1. Ru-Al compound RuAl$_{2}$ (space group I4/mmm): GGA-PBE C44 162.4 GPa, polycrystalline Poisson's ratio ν (Hill average) 0.207, longitudinal sound velocity v$_{l}$ (polycrystalline) 7.312 km/s, transverse sound velocity v$_{t}$ of the polycrystalline aggregate 4.442 km/s, Debye temperature derived from elastic moduli 605.4 K [expt.: RuAl2 (orthorhombic TiSi2 type, Fddd): Debye temperature = 520 K (ceramic, from elastic constants, ultrasonic pulse echo)]
2. Zr$_{4}$VC$_{5}$ (zirconium vanadium carbide) (space group R$\bar{3}$m): PET-MAD-S 1.6 (machine-learned potential) C44 170.4 GPa, polycrystalline Poisson's ratio ν (Hill average) 0.205, longitudinal sound velocity v$_{l}$ (polycrystalline) 8.162 km/s, transverse sound velocity v$_{t}$ of the polycrystalline aggregate 4.971 km/s, Debye temperature derived from elastic moduli 708.9 K
3. Ag-In-Bi compound Ag$_{9}$InBi$_{2}$ (space group P$\bar{6}$m2): PET-OMAD-S (machine-learned potential) C44 11.85 GPa
4. tin (space group I4/mmm): MACE-MPA-0+D3(BJ) (machine-learned potential) C44 17.14 GPa, polycrystalline Poisson's ratio ν (Hill average) 0.371, Vickers hardness (empirical model) 1.685 GPa, longitudinal sound velocity v$_{l}$ (polycrystalline) 3.165 km/s, transverse sound velocity v$_{t}$ of the polycrystalline aggregate 1.433 km/s, Debye temperature derived from elastic moduli 145.3 K [expt.: Sn (I41/amd): Poisson's ratio = 0.33 (293 K, annealed), Vickers hardness = 7 kgf/mm² (microhardness), longitudinal speed of sound = 3380 m/s (293 K), transverse speed of sound = 1670 m/s (298 K, rolled); Sn (phase not stated): Debye temperature = 195 K (0 K, calorimetric, low-temperature limit)]
5. Ni-Au compound Ni$_{7}$Au (space group P4/mmm): EAM (force field) C44 99.58 GPa
6. palladium sulfide (space group P4$_{2}$/mmc): r²SCAN C44 12.95 GPa, polycrystalline Poisson's ratio ν (Hill average) 0.408, longitudinal sound velocity v$_{l}$ (polycrystalline) 4.754 km/s, transverse sound velocity v$_{t}$ of the polycrystalline aggregate 1.878 km/s, Debye temperature derived from elastic moduli 237.9 K
7. CsCl-type CuSc: GGA-PBE C44 48.61 GPa, polycrystalline Poisson's ratio ν (Hill average) 0.303, longitudinal sound velocity v$_{l}$ (polycrystalline) 5.232 km/s, transverse sound velocity v$_{t}$ of the polycrystalline aggregate 2.781 km/s, Debye temperature derived from elastic moduli 357.8 K
8. ordered AlAs$_{0.5}$Sb$_{0.5}$ (space group P$\bar{4}$m2): MACE-MPA-0 (machine-learned potential) C44 38.31 GPa
9. CHfNbSi (space group R3m): PET-OMAD-S (machine-learned potential) C44 43.69 GPa, polycrystalline Poisson's ratio ν (Hill average) 0.347, longitudinal sound velocity v$_{l}$ (polycrystalline) 5.240 km/s, transverse sound velocity v$_{t}$ of the polycrystalline aggregate 2.534 km/s, Debye temperature derived from elastic moduli 347.6 K
10. Co-Cu compound CoCu (space group P$\bar{6}$m2): MEAM (force field) C44 52.03 GPa, polycrystalline Poisson's ratio ν (Hill average) 0.354, longitudinal sound velocity v$_{l}$ (polycrystalline) 5.673 km/s, transverse sound velocity v$_{t}$ of the polycrystalline aggregate 2.695 km/s, Debye temperature derived from elastic moduli 398.6 K
11. Pd2Ni3 (space group R-3m): EAM (force field) C44 45.51 GPa
12. B$_{2}$NP (space group P$\bar{6}$m2): vdW-DF-C09 C44 17.22 GPa, polycrystalline Poisson's ratio ν (Hill average) 0.281
13. ordered Sn$_{0.0625}$Si$_{0.4375}$Ge$_{0.5}$ (space group P$\bar{4}$m2): PET-OMAD-S (machine-learned potential) C44 49.12 GPa, polycrystalline Poisson's ratio ν (Hill average) 0.261, Vickers hardness (empirical model) 6.164 GPa, longitudinal sound velocity v$_{l}$ (polycrystalline) 5.464 km/s, transverse sound velocity v$_{t}$ of the polycrystalline aggregate 3.109 km/s, Debye temperature derived from elastic moduli 367.0 K
14. Mg-Zn-Sn compound Mg$_{6}$ZnSn (space group P4/mmm): SevenNet-0 (machine-learned potential) C44 6.32 GPa, polycrystalline Poisson's ratio ν (Hill average) 0.407, longitudinal sound velocity v$_{l}$ (polycrystalline) 4.015 km/s, transverse sound velocity v$_{t}$ of the polycrystalline aggregate 1.589 km/s, Debye temperature derived from elastic moduli 192.4 K
15. LiCa$_{2}$GaO$_{4}$ (lithium calcium gallium oxide) (space group P4/mmm): MACE-MPA-0 (machine-learned potential) C44 22.99 GPa
16. BrNaPSc (space group R3m): MACE-MPA-0 (machine-learned potential) C44 13.70 GPa, polycrystalline Poisson's ratio ν (Hill average) 0.264, longitudinal sound velocity v$_{l}$ (polycrystalline) 4.530 km/s, transverse sound velocity v$_{t}$ of the polycrystalline aggregate 2.564 km/s, Debye temperature derived from elastic moduli 293.6 K
17. Pb$_{2}$ZrNbO$_{6}$ (lead zirconium niobium oxide) (space group P4/mmm): SevenNet-0 (machine-learned potential) C44 41.28 GPa, polycrystalline Poisson's ratio ν (Hill average) 0.338, longitudinal sound velocity v$_{l}$ (polycrystalline) 5.454 km/s, transverse sound velocity v$_{t}$ of the polycrystalline aggregate 2.701 km/s, Debye temperature derived from elastic moduli 370.9 K
18. wurtzite zinc selenide (space group P6$_{3}$mc): PET-MAD-S 1.6 (machine-learned potential) C44 23.91 GPa, polycrystalline Poisson's ratio ν (Hill average) 0.296, longitudinal sound velocity v$_{l}$ (polycrystalline) 4.327 km/s, transverse sound velocity v$_{t}$ of the polycrystalline aggregate 2.328 km/s, Debye temperature derived from elastic moduli 272.9 K [expt.: ZnSe (F-43m): longitudinal speed of sound = 4.37 km/s, transverse speed of sound = 2.46 km/s; ZnSe (sphalerite, F-43m): Poisson's ratio = 0.28 (CVD material), Debye temperature = 278 K (0 K)]
19. CsCl-type RuTi: GGA-PBEsol C44 93.74 GPa, polycrystalline Poisson's ratio ν (Hill average) 0.287, longitudinal sound velocity v$_{l}$ (polycrystalline) 6.675 km/s, transverse sound velocity v$_{t}$ of the polycrystalline aggregate 3.647 km/s, Debye temperature derived from elastic moduli 500.8 K
20. Tl3ClBr2 (space group P-6m2): MACE-MPA-0 (machine-learned potential) C44 9.15 GPa
21. B1 hafnium nitride, at 10 GPa: DFT-LDA C44 134.9 GPa, polycrystalline Poisson's ratio ν (Hill average) 0.266, longitudinal sound velocity v$_{l}$ (polycrystalline) 6.429 km/s, transverse sound velocity v$_{t}$ of the polycrystalline aggregate 3.630 km/s, Debye temperature derived from elastic moduli 543.8 K [expt.: HfN (Fm-3m) at ambient pressure: C44 = 150 GPa (295 K, neutron scattering), Debye temperature = 421 K (calorimetric); HfN (cubic, Fm-3m) at ambient pressure: Poisson's ratio = 0.25]
22. W-Ru compound WRu$_{3}$ (space group Pm$\bar{3}$m): GGA-PBE C44 227.8 GPa, polycrystalline Poisson's ratio ν (Hill average) 0.274, longitudinal sound velocity v$_{l}$ (polycrystalline) 6.234 km/s, transverse sound velocity v$_{t}$ of the polycrystalline aggregate 3.478 km/s, Debye temperature derived from elastic moduli 473.9 K
23. MnFe3PdNi3 (space group P4mm): PET-OMat-S (machine-learned potential) C44 102.9 GPa, polycrystalline Poisson's ratio ν (Hill average) 0.319, longitudinal sound velocity v$_{l}$ (polycrystalline) 5.656 km/s, transverse sound velocity v$_{t}$ of the polycrystalline aggregate 2.914 km/s, Debye temperature derived from elastic moduli 422.6 K
24. fcc copper: LAK C44 96.30 GPa, polycrystalline Poisson's ratio ν (Hill average) 0.333, longitudinal sound velocity v$_{l}$ (polycrystalline) 4.967 km/s, transverse sound velocity v$_{t}$ of the polycrystalline aggregate 2.488 km/s, Debye temperature derived from elastic moduli 361.3 K [expt.: C44 = 75.4 GPa (cubic, single crystal, 298 K), Poisson's ratio = 0.34 (fcc, 293 K), longitudinal speed of sound = 4.62 km/s (ultrasonic), transverse speed of sound = 2.26 km/s (mean value), Debye temperature = 320 K (approximate, rounded value)]